Computed values

Within GGA-PBEsol, the (100) facet of ordered AlP0.4As0.6 in I-4m2, No. 119 (5.9 Å slab) is found to have an ionization energy of 5.42 eV.

Within GGA-PBEsol, the (11-20) facet of CdSiAs2 in R3m, No. 160 (4.1 Å slab) is found to have an ionization energy of 5.44 eV.

Within vdW-DF2, 3R-MoS2 in R3m, No. 160 is found to have a formation energy per atom of -0.99 eV atom⁻¹. Experimentally, MoS2 (molybdenite, P63/mmc) has a formation enthalpy of -0.939 eV/atom (298.15 K).

Within GGA-PBEsol, Ga3SbS4 in I4/mmm, No. 139 (remark: doubtful) is found to have a D(E) averaged from about 0.2 eV below to about 0.2 eV above EF of 0.458 states/eV per atom.

Within DFT-LDA, the (11-20) facet of IrAl3 in P63/mmc, No. 194 (6.4 Å slab) is found to have a γ_surf of 1.67 J/m2.

ordered In0.5Al0.5Sb in P3m1, No. 156 was studied in GGA-PBEsol, where its computed VBM–CBM gap equals 0.41 eV.

Within optB88-vdW, a two-dimensional (2D) nanosheet of Re3Se4Cl in P-1, No. 2 (2-layer stack) (remark: doubtful: it includes the strain energy of another functional's geometry) is found to have a cleaving energy of 0.43 J/m2.

Within MACE-MPA-0 (machine-learned potential), a neutral S vacancy in Mn2SSe in R-3m (28-atom cell, from the pure elements) is found to have a ΔEf of 2.81 eV.

GeBi2Te4 in R3m, No. 160 was studied in GGA-PBE, where its computed minimum direct energy gap equals 0.365 eV. Measurements on GeBi2Te4 (R-3m) find a band gap of 0.2 eV.

The (100) facet of tetragonal ZrO2 (9.0 Å slab) was studied in HSE06@PBE, where its ionization energy equals 6.26 eV.

Within GGA-PBEsol, nitrogen substituting for oxygen (NO) (site 1 of 2) in ScCu3In2O6 in C2/m, No. 12 (on 1 of 18 sublattice sites) is found to have a computed largest gap near EF of 1.184 eV and a computed occupied-unoccupied gap of 0.000 eV.

A neutral Hg vacancy in Ba2CuHgS4 in P4/mmm (32-atom cell) was studied in r2SCAN meta-GGA (remark: doubtful), where its D(E) averaged from about 0.4 eV below to about 0.4 eV above EF equals 0.309 states/eV per atom.